Calculated properties

Compound; Symmetry; System; Method; Remark; Result; experiment
Cd4SSe2Te; Cm; -; DFT-r2SCAN; -; energy of formation -0.7 eV per atom; -
ZrSiC2; P6_3mc; -1.2% biaxial strain in the (0001) plane; HSEsol; -; calculated smallest direct gap 1.483 eV; -
ordered TiGe0.25Si1.75; C2; +1% uniaxial strain along [001]; DFT (LDA); doubtful: the average over energy may be far from the value at the Fermi level itself, and can even change the other way; density of states within about 0.4 eV of the Fermi level 0.366 states/eV per atom; -
HfTi3Si3Ge; Pm; -; DFT-PBE; doubtful: it includes the strain energy of another functional's geometry; energy of formation -0.7 eV per atom; -
Bi2RuAlO6; P4/mmm; -; SevenNet-0 (machine-learned potential); -; lowest optical phonon at the zone centre (negative if imaginary) -249.2 cm⁻¹; -
MgZn2O3; C2/m; +1.5% biaxial strain in the (001) plane; MACE-MPA-0 (machine-learned potential); -; "energy relative to the unstrained cell 4.500 meV/atom; mean in-plane stress, positive in tension 4.687 GPa"; -
ZrPtSi2; Pmc21; -; rSCAN; -; volume 17 Å³ per atom; -
SnGeSi4N8; Pm; -1.2% uniaxial strain along [100]; PET-OMAD-S (machine-learned potential); -; volume 12 Å³ per atom; -
ordered InP0.5Sb0.5; P-4m2; -; PET-OMat-S (machine-learned potential); -; "elastic constant C44 30.43 GPa; Poisson's ratio (Hill average) 0.277; Vickers hardness (empirical estimate) 3.607 GPa; longitudinal speed of sound in a polycrystal 3.907 km/s; transverse speed of sound in a polycrystal 2.170 km/s; elastic Debye temperature 228.3 K"; -
GeBiSbTe4; R3m; -; rev-vdW-DF2; doubtful: it includes the strain energy of another functional's geometry; energy of formation 0.0 eV per atom; -
aluminum phosphide (AlP); P-6m2; at 2 GPa; GFN1-xTB (tight binding); -; enthalpy relative to the P63/mmc structure -132.3 meV/atom; -
cinnabar (HgS); P3221; -; rev-vdW-DF2; -; volume 24 Å³ per atom; volume 23.55 Å³/atom (diffraction)
KCoSn3O8; Cm; -; PBE+U; -; energy of formation -1.9 eV per atom; -
Li4Mg2SiGeO8; Pm; -; MACE-MPA-0 (machine-learned potential); without LO-TO splitting; top optical phonon 852 cm⁻¹; -
ZnTiWO6; Cm; +2% uniaxial strain along [100]; DFT-PBE; doubtful; hole mass (harmonic mean over directions) 1.743 m_e; -
GaNbC2; P6_3mc; +3% biaxial strain in the (11-20) plane; LAK; -; mean electron mass 0.29 electron masses; -
stishovite (SiO2); P42/mnm; -; DFT-PBE; -; volume 8 Å³ per atom; volume 7.79 Å³/atom (diffraction)
CrCo2NiB4; Pm; -; MACE-MPA-0 (machine-learned potential); -; lowest optical phonon at the zone centre (negative if imaginary) 143.2 cm⁻¹; -
CaTi4P6O24; R-3; +2.25% uniaxial strain along [0001], other dimensions held; DFT-PBEsol; doubtful; hole mass (harmonic mean over directions) 6.223 m_e; -
ordered Mg0.5Hg0.5Te; Fd-3m; -; DFT-PBEsol; -; volume 27 Å³ per atom; -
Na2Li3F5; I4/mmm; +1.5% biaxial strain in the (001) plane; PW91; -; mean electron mass 0.78 electron masses; -
wurtzite AlN; P63mc; -1.5% uniaxial strain along [11-20]; DFT-PBEsol; -; volume 10 Å³ per atom; unstrained AlN (P63mc): volume 10.43 Å³/atom (diffraction)
ordered HgS0.5Se0.5; P-4m2; +1% uniaxial strain along [001]; DFT-PBE; -; lowest optical phonon at the zone centre (negative if imaginary) 21.46 cm⁻¹; -
Ga4TeSeS2; P3m1; -0.8% biaxial strain in the (0001) plane; vdW-DF2; -; calculated band gap 0.2 eV; -
Ga2Al3NAs4; I-4m2; -; GFN1-xTB (tight binding); -; bulk modulus 63 GPa; -
ordered Ge0.5Si0.5O2; Cmmm; at 2 GPa; HSE06@PBE; -; calculated band gap 4.7 eV; -
AgCu2Au; P3m1; -2.4% biaxial strain in the (10-10) plane; revPBE; doubtful; energy relative to the unstrained cell 8.439 meV/atom; -
Li2FeP2Te6; P312; -; DFT-PBEsol; -; energy of formation -0.2 eV per atom; -
YScAl2N4; Cmmm; at 8 GPa; DFT-PBE; -; "lattice constant a 6.249 Å; lattice constant b 8.823 Å; lattice constant c 3.121 Å; density 4.705 g/cm³; mean distance to the nearest neighbour 2.181 Å; shortest distance from Al to its first shell of neighbours 2.207 Å"; -
Li2YBiS4; C2/m; -; SevenNet-l3i5+D3(BJ) (machine-learned potential); -; bulk modulus 51 GPa; -
CuGaSeTe; I212121; +3% biaxial strain in the (001) plane; HSE06+D3(BJ)-ATM; -; calculated smallest direct gap 1.170 eV; CuGaSeTe (I-42d): band gap 1.4 eV (film, optical transmittance and reflectance)
AlB2N2P; P3m1; -; DFT-r2SCAN; -; mean electron mass 0.40 electron masses; -